{"compound": "rock-salt KBr", "method": "B3LYP", "remark": "of the electrons alone, at long wavelengths", "refractive index": 1.54, "birefringence Δn": 0.000, "experiment": "refractive index 1.559 (powder, at 589 nm, grain immersion)"}
{"compound": "cubic PbF2", "space_group": "Fm-3m, No. 225", "system": "on the r2SCAN structure", "method": "r²SCAN with spin-orbit coupling, by independent particles and with the shift to HSE06's gap, at 589 nm", "refractive index": 1.87, "birefringence Δn": 0.000, "experiment": "refractive index 1.754 (cubic, at 750 nm)"}
{"compound": "rhombohedral KIO3", "space_group": "R3m", "method": "r²SCAN0", "remark": "of the electrons alone, at long wavelengths", "refractive index": 1.74, "birefringence Δn": 0.127, "experiment": "KIO3 (triclinic, P1): refractive index 1.7 (single crystal, at 500 nm, least principal value)"}
{"compound": "thenardite (Na2SO4)", "space_group": "Fddd, No. 70", "method": "BLYP", "remark": "of the electrons alone, at long wavelengths", "refractive index": 1.49, "birefringence Δn": 0.0150, "experiment": "refractive index 1.484 (orthorhombic), size of the birefringence 0.013 (thenardite)"}
{"compound": "Be3Al2Si6O18", "space_group": "P6/mcc", "method": "RPBE", "remark": "of the electrons alone, at long wavelengths", "refractive index": 1.59, "birefringence Δn": 0.00523, "experiment": "refractive index 1.56 (beryl, at 589 nm, birefringent), size of the birefringence 0.006 (beryl, at 589 nm, uniaxial negative)"}
{"compound": "hexagonal BaMnO3", "space_group": "P6_3mc, No. 186", "system": "on the r2SCAN+D4 structure", "method": "hybrid DFT (HSE06)", "remark": "on the structure from r²SCAN+D4, of the electrons alone, at long wavelengths", "refractive index": 2.13, "birefringence Δn": 0.479}
{"compound": "rhombohedral Cr2O3", "space_group": "R-3c, No. 167", "method": "PBEsol+U", "remark": "of the electrons alone, at long wavelengths, on the crystal relaxed again in that", "refractive index": 2.54, "birefringence Δn": 0.0559, "experiment": "refractive index 2.5 (at 589.3 nm, 293 K)"}
{"compound": "Sr5Nb4O15", "space_group": "P-3c1", "method": "r²SCAN+D3", "remark": "of the electrons alone, at long wavelengths", "refractive index": 2.12, "birefringence Δn": 0.139}
{"compound": "cubic BaF2", "space_group": "Fm-3m, No. 225", "method": "HSE06+D3", "remark": "of the electrons alone, at long wavelengths", "refractive index": 1.49, "birefringence Δn": 0.000, "experiment": "refractive index 1.47 (nominal over transparency range)"}
{"compound": "chalcopyrite ZnSiP2", "space_group": "I-42d", "method": "r²SCAN0", "remark": "of the electrons alone, at long wavelengths", "refractive index": 2.89, "birefringence Δn": 0.00680, "experiment": "refractive index 3.31 (at 600 nm, in the basal plane, 300 K), size of the birefringence 0.007 (at 2066 nm, 300 K)"}
{"compound": "cubic C", "space_group": "Fd-3m, No. 227", "method": "r²SCAN0", "remark": "of the electrons alone, at long wavelengths", "refractive index": 2.35, "birefringence Δn": 0.000, "experiment": "refractive index 2.419 (diamond, at 589 nm, yellow light); C (graphite, P63/mmc): size of the birefringence 0.5 (single crystal)"}
{"compound": "rutile TiO2", "space_group": "P42/mnm", "method": "r²SCAN0", "remark": "of the electrons alone, at long wavelengths", "refractive index": 2.37, "birefringence Δn": 0.193, "experiment": "refractive index 2.8 (rutile), size of the birefringence 0.287 (rutile, visible)"}